Computed values

| Formula | Symmetry | System | Method | Remark | Result | lab value |
|---|---|---|---|---|---|---|
| rock-salt TiN | Fm-3m | -3.6% uniaxial strain along [110] | SevenNet-0 (machine-learned potential) | - | lowest optical-branch frequency at the BZ center (negative for an imaginary mode) 487.5 cm-1 | - |
| rock-salt PbSe | Fm-3m | pressurized to 2 GPa | r2SCAN+rVV10 | - | V/N 28.1 Å³ per atom | PbSe (Fm-3m) at ambient pressure: volume = 28.45 Å³/atom (120 K, diffraction) |
| La3LuS4 | Pm-3m | - | r2SCAN+rVV10 | - | density of states N(E) averaged over approximately EF ± 0.4 eV 0.503 states/eV per atom | - |
| ScCu | Pm-3m | on the lattice of ScAu | PBEsol | doubtful | Hill-averaged shear modulus GH 34.31 GPa; Poisson's ratio (Hill) 0.237; longitudinal wave velocity of the polycrystalline aggregate 4.570 km s⁻¹; S-wave velocity of the polycrystalline material 2.684 km s⁻¹; elastic Debye temperature θD 332.4 K | - |
| NiPtAl | I4mm | - | PBEsol | - | elastic stiffness constant C13 184.1 GPa; elastic stiffness constant C33 241.7 GPa; elastic stiffness constant C44 116.2 GPa; ħω_p (directional average) 5.688 eV; in-plane Drude plasma frequency 5.615 eV; ħω_p,c 5.833 eV | - |
| ReSi | P213 | - | optB88-vdW | - | density of states N(E) averaged over approximately EF ± 0.2 eV 0.644 states/eV per atom | - |
| C3NTi4 | Pm-3m | - | PET-OMAD-S (machine-learned potential) | - | Hill-averaged shear modulus GH 167.4 GPa; Hill Young's modulus EH 414.1 GPa; frequency of the highest optical mode at Γ in the computed cell 610.0 cm-1; enthalpy of mixing ΔH_mix from the Fm-3m end members TiC and TiN -40.33 meV atom⁻¹; Poisson's ratio (Hill) 0.237; longitudinal wave velocity of the polycrystalline aggregate 9.701 km s⁻¹ | - |
| AgInTe2 chalcopyrite | - | - | HSE06@PBE | - | calculated band gap 0.88 eV | band gap = 0.96 eV |